Calculated properties

Formula; Symmetry; Theory; Remark; Result; experimental value
ScPb; P4/mmm; DFT (r2SCAN); -; calculated band gap 0.0 eV; -
ScCrC2; Pmmn; DFT (PBEsol); -; "density 5.05 g/cm³; states at Fermi level 0.36 per eV per atom"; -
Cl7 Li3 Sn2; Cm, no. 8; PBEsol, of the electrons alone, at long wavelengths; -; "refractive index 2.092; birefringence 0.146"; -
H4 Pd5; I4/m, no. 87; PET-OMAD, quasi-harmonic to first order, on a structure that the potential relaxed and DFT didn't; -; "mean linear thermal expansion at 300 K by a learned potential 10.6 10⁻⁶/K; mean linear thermal expansion from 300 to 1000 K by a learned potential 11.4 10⁻⁶/K; mean Grüneisen parameter at 300 K by a learned potential 1.56; thermal pressure coefficient at 300 K by a learned potential 5.72 MPa/K; thermal expansion along a at 300 K by a learned potential 9.9 10⁻⁶/K; thermal expansion along b at 300 K by a learned potential 9.9 10⁻⁶/K"; -
multilayer Ti2CO2 MXene; -; hybrid DFT (HSE06); -; calculated least direct gap 1.40 eV; -
CaBiO2Br; P21/m; hybrid DFT (HSE06); -; "calculated least direct gap 4.92 eV; density 5.66 g/cm³; energy above competing phases -95 meV/atom"; -
Cd2 Se7 Sr5; C2/m, no. 12; r2SCAN+rVV10; -; formation energy -1.9 eV per atom; -
CsMgI3 (cesium magnesium triiodide); P6_3/mmc, no. 194; r2SCAN+rVV10; -; volume 40 Å³ per atom; -
CsAu3Se2; P-3m1; r2SCAN+rVV10; -; magnetic moment 0.0 μB per atom; -
3R-Nb2CS2; -; r2SCAN+rVV10; -; magnetic moment 0.0 μB per atom; -
ScTaS4; P2/c; hybrid DFT (HSE06); -; calculated band gap 1.6 eV; -
BiSeI (bismuth selenide iodide); C2/m, no. 12; hybrid DFT (HSE06); -; calculated least direct gap 2.01 eV; BiSeI (Pnma): smallest direct gap 1.39 eV (film, room-temperature photoluminescence peak)
Br2 O11 Te4 Zr2; P-1, no. 2; DFT (r2SCAN); -; electronic permittivity 4.64; -
As1 Bi1 Ge1 O6; P312, no. 149; DFT (r2SCAN); -; electron effective mass 0.44 electron masses; -
(C4H5O2N3)(NH3); P1; the Bethe-Salpeter equation (on r2SCAN's bands); -; "binding energy of the lowest singlet exciton by the Bethe-Salpeter equation 1.241 eV; height of the first bright exciton above the lowest singlet 0.000 meV; splitting between the lowest singlet and triplet excitons 1903.5 meV"; -
Al1 Be1 Sc1 Si2; P3m1, no. 156; DFT (r2SCAN); -; calculated band gap 0.0 eV; -
Ba2 O6 Sn1 Ti1; Fm-3m, no. 225; an independent-particle absorption spectrum (r2SCAN, shifted to G0W0's gap); by direct transitions alone, 0.11 eV above the indirect gap; photon energy at which absorption reaches 1 per μm 5.02 eV; -
Ir1 Pb1 Ti6; Pm-3, no. 200; DFT (r2SCAN); -; "density 8.46 g/cm³; energy above competing phases 24 meV/atom; cohesive energy 5.11 eV/atom; states at Fermi level 0.84 per eV per atom"; -
alpha-ThSi2-type strontium disilicide; -; DFT (r2SCAN); -; volume 23 Å³ per atom; volume 22.63 Å³/atom (diffraction)
A15 Zr3Sn; -; DFT (PBEsol); -; "density 7.56 g/cm³; states at Fermi level 1.54 per eV per atom"; -
Lu1 Mg2 Ni1; Cmcm, no. 63; DFT (r2SCAN); -; "width of the hyperbolic range of photon energy 0.00 eV; chroma C* 3; lightness L* 87; redness a* 0.00; yellowness b* 3; least plasma energy over polarisations 3.16 eV"; -
Ga3AlSb4; I-42m; r2SCAN+rVV10; -; formation energy -0.2 eV per atom; -
Mn1 Sn3 Te4; Pm-3m, no. 221; r2SCAN+rVV10; -; "largest atomic moment 4.58 μB; magnetisation 0.00 T; size of the spin polarisation at Fermi level 0.0 %; lead of parallel spins over the best other order -30 meV per magnetic atom"; -
PdHfTe2; P3m1; r2SCAN+rVV10; without LO-TO splitting; highest zone-center phonon 191 cm⁻¹; -